Simulation summary

Formula & Symmetry & System & Theory & Remark & Result & measured \\
\hline
CaBiSe$_{2}$F & P4/nmm, No. 129 & - & DFT (r2SCAN) & - & formation enthalpy -1.91 eV atom⁻¹ & - \\
S & Cmcm & at 4.5 GPa & HSEsol & - & calculated direct band gap 1.482 eV & - \\
CdHgS2 & Pna21 & +0.75% biaxial strain in the (001) plane & DFT-PBEsol & doubtful: the gap is so narrow that the bands may be inverted & electron band mass 0.04 m_0 & - \\
TiNBr & R-3m, No. 166 & - & GW (G₀W₀@HSE06) & - & calculated energy band gap 1.75 eV & - \\
MgCd3SeTe3 & Cm & - & hybrid DFT (HSE06) & - & calculated energy band gap 1.62 eV & - \\
zinc-blende GaN & F-43m & -0.8% uniaxial strain along [110] & CAM-B3LYP & - & V/N 11.4 A^3/atom & unstrained GaN (P63mc): volume = 11.52 Å³/atom (diffraction) \\
YLuBi$_{2}$ & P4/mmm, No. 123 & - & DFT-PBEsol & - & avg. Fermi velocity v$_{F}$ 6.131 10⁵ m/s & - \\
Nb$_{2}$GeSe$_{2}$ & R-3m, No. 166 & - & r²SCAN+D3(BJ) & - & formation enthalpy -0.62 eV atom⁻¹ & - \\
As$_{3}$N$_{5}$ & C2/c, No. 15 & - & vdW-DF-C09 & - & electron band mass 0.39 m_0 & - \\
YbAu$_{3}$B$_{2}$ & P6/mmm, No. 191 & - & DFT-PBEsol & - & bulk modulus B$_{0}$ 153 GPa & - \\
Ni$_{3}$InSnS$_{2}$ & R-3m, No. 166 & under biaxial strain of -1.5% in the (0001) plane & DFT (r2SCAN) & - & V/N 15.7 A^3/atom & - \\
Co$_{5}$SnAs$_{2}$ & Immm, No. 71 & - & hybrid DFT (HSE06) & - & total magnetic moment per atom 1.02 μ_B/atom & - \\